LiMnCoGe in F-43m, no. 216 by PBE → ρ_calc 6.76 g cm⁻³, energy relative to competing phases 64 meV/atom, energy of cohesion 3.76 eV/atom, DOS(EF) 0.45 per eV per atom
BaPtTeO6 in P312, no. 149 by r2SCAN → net magnetic moment μ 0.0 μ_B/atom
Rb2OsCl6 in I4/mmm, no. 139 by r²SCAN+rVV10 → maximum local magnetic moment 1.18 Bohr magnetons, saturation magnetization 0.00 T, energy of the lowest non-ferromagnetic order relative to the ferromagnetic state -20 meV per magnetic atom
CaO in I4/mcm, no. 140 by r2SCAN → formation energy per atom -3.1 eV/atom; vs measured: CaO (cubic, Fm-3m): formation enthalpy -634.9 kJ/mol (298 K)
Cs2PtIrO6 in P-3m1 by the learned potential PET-MAD, at its own relaxed structure and not DFT's → V0 (MLIP-relaxed structure) 18.58 Å³/atom, MLIP formation energy (MLIP-relaxed structures) -1.070 eV/atom, formation energy with respect to competing phases, with relaxations and energies from the same ML interatomic potential 4 meV/atom
La3Mn2As2F7 in Imm2, no. 44 by r²SCAN+U → average volume per atom 19 Å³/atom
LuTiSn in I4/mmm, no. 139 by r2SCAN → net magnetic moment μ 0.6 μ_B/atom
half-Heusler TaRhSn by r2SCAN → formation energy per atom -0.5 eV/atom
K5Fe2P4 in I222, no. 23 by a learned potential → energy above this phase of the lowest-lying other polymorph found by crystal structure prediction (both optimised with a machine-learned force field) -29 meV/atom
Hg3MnTe4 in P-43m, no. 215 by r2SCAN → average volume per atom 34 Å³/atom
B2AsP in P-4m2 by r2SCAN → formation energy per atom -0.3 eV/atom
Li2NiCl4 in Cmmm by r²SCAN+U → maximum local magnetic moment 1.68 Bohr magnetons, saturation magnetization 0.00 T, energy of the lowest non-ferromagnetic order relative to the ferromagnetic state -2 meV per magnetic atom
Ag2Co2SnSe5 in C2 by r2SCAN → ρ_calc 5.69 g cm⁻³, energy relative to competing phases 10 meV/atom, energy of cohesion 3.41 eV/atom
Cs2MnF4 in Pnma by r²SCAN+U → computed bandgap energy 4.1 eV
CdRhF6 in R-3 by r2SCAN (remark: the magnetic order is undecided) → net magnetic moment μ 0.1 μ_B/atom
Bi4O5Se in P2/c, no. 13 by r²SCAN+D4 → average volume per atom 18 Å³/atom
KF3 in R-3m, no. 166 by r2SCAN → formation energy per atom -1.5 eV/atom
monoclinic K2SnBr6 by PBE → formation energy per atom -1.2 eV/atom; vs measured: formation enthalpy -1214 kJ/mol (at 298 K, by solution calorimetry)
RbLiLu2S4 in R-3m, no. 166, gap: HSE06, wavelength: 589, thickness: 500 by r²SCAN+rVV10 with independent particles and HSE06's gap, at long wavelengths → zero-frequency IPA refractive index n(0) 2.25, independent-particle birefringence Δn in the long-wavelength limit 0.083
Mn9O8Cl2 in R-3m, no. 166 by r²SCAN+U (remark: the magnetic order is undecided) → net magnetic moment μ 0.3 μ_B/atom
CoOsSbO6 in P42nm by r2SCAN → formation energy per atom -1.3 eV/atom
LaCBr in C2/m, no. 12 by r2SCAN → formation energy per atom -1.3 eV/atom
SrCuScSe3 in P2_1/m, no. 11 by DD-r²SCANH with spin-orbit coupling → lowest direct band-to-band transition energy minus band gap in DD-r2SCANH 0.04 eV
KNiO in C2/m by r²SCAN+rVV10 → ρ_calc 3.06 g cm⁻³, energy of cohesion 3.84 eV/atom
GeH2Br2 in C2/c, no. 15 by rev-vdW-DF2 → average volume per atom 25 Å³/atom
Sc5B10C4 in P2/m, no. 10 by r2SCAN → average volume per atom 10 Å³/atom
Ta2Ni7Ga3 in P-3m1, no. 164 by r2SCAN → formation energy per atom -0.3 eV/atom
Hf3Ga2 in P4/mbm, no. 127 by r2SCAN → maximum local magnetic moment 0.13 Bohr magnetons, saturation magnetization 0.06 T, absolute spin polarisation at the Fermi level 15 %, energy of the lowest non-ferromagnetic order relative to the ferromagnetic state 1 meV per magnetic atom
CsFeSnSe3 in Fmmm, no. 69 by r²SCAN linear response, Monte Carlo → T_N (linear response) 534 K
LaPtSb in P4/nmm by PBE → formation energy per atom -1.0 eV/atom
CaGeIrO5 in C2/c by r2SCAN → net magnetic moment μ 0.0 μ_B/atom
lacunar spinel GaNb4Se8 by PBE → ρ_calc 6.10 g cm⁻³, energy relative to competing phases 12 meV/atom, energy of cohesion 4.79 eV/atom, DOS(EF) 0.64 per eV per atom